DFT results

Crystal  Space group  System  experimental value  Theory  Remark  Computed band gap [eV]
K2MoOCl5  I4mm  -2% uniaxial strain along [100]  -  DFT (PBEsol)  -  0.43
Cs2CuAuI6  I4/mmm  -  -  hybrid DFT (HSE06)  doubtful: two programs disagree under PBEsol  1.57
Na2ZnSnSe4  Fmm2  -  -  WC  -  0.79
Mn5Co6Al  Cmmm  -  -  DFT (r2SCAN)  -  0.00
L12 PdCu3  Pm-3m  -2% uniaxial strain along [111]  unstrained PdCu3 (Fm-3m): band gap 0 eV (a metal, no gap)  WC  -  0.00
Sn4Se3Te  -  sheet, +1.5% biaxial strain in its plane  -  DFT (PBEsol)  -  0.70
IrCuC4  Cmmm  -  -  HISS  -  0.00
Cu4Si  I4/m  uniaxially strained by +0.5% along [110]  -  DFT (PBEsol)  -  0.00
C30H12O4  P-1  -  C30H12O4 (P-1): optical gap 2.2 eV (film, UV-vis absorption onset)  DSH  -  2.65
Ti9Hg3CN2  P-3m1  -  -  HISS  -  0.00
GdCN2F  Cmcm  -  -  MS1  -  2.79
Cu6Ge  R-3m  at the lattice parameters of Cu6Sn  -  SG4  -  0.00
AgGe2Te3  C2/c  -  -  DFT (PBEsol)  -  0.00
MnPtPdCu  F-43m  -  -  hybrid DFT (HSE06)  not the ground state  0.00
Y3Li4Ge4  Immm  -  -  MS-PBEl  -  0.00
InB5P3As3  Cm  -  -  hybrid DFT (HSE06)  -  0.00
Cu9In4  P-43m  at a pressure of 2.5 GPa  -  hybrid DFT (HSE06)  -  0.00
CoPt7  Fm-3m  +2% biaxial (001) strain at constant perpendicular cell length  -  DFT (PBEsol)  -  0.00
K2TeBr4I2  C2/m  under biaxial strain of -2% in the (010) plane  -  HSEsol  -  2.42
cubic perovskite CaNbO3  -  -  -  PBEsol+SOC  -  0.00
K2HgSe2  C2/m  -  -  r2SCAN0  -  3.42
C4H5I3O3  P-1  at 6 GPa  -  N12-SX  -  2.56
chlorine  Cmce  -  -  GW (G0W0 from HSE06)  -  6.01
ZnGaAlS4  I-4  +2.4% biaxial (001) strain at constant perpendicular cell length  -  HSE06@PBE  -  3.79
Sc2CrCo9  P4/mmm  -  -  PBEsol+DMFT  -  0.00
aluminum sulfide  I41md  at the lattice parameters of Al2Se3  unstrained Al2S3 (P61): band gap 4.1 eV  evGW0@r2SCAN  -  5.21
Nb2Ta2S7Te  Pm  on the lattice of Nb2Re2S7Te  -  TASK  -  0.00
Sc8C4S2TeSe  Imm2  -  -  HISS  -  0.00
K2MnFCl4  P4/mmm  -  -  DFT (PBEsol)  -  0.00
Sn2SSe3  Cm  -  -  HSE06+D3(BJ)  -  2.42
Na2UF8  I4/mmm  under biaxial strain of +2.4% in the (001) plane  -  DD-r2SCANH  -  8.37
C4H4N8  P21/c  -  -  rVV10  -  2.19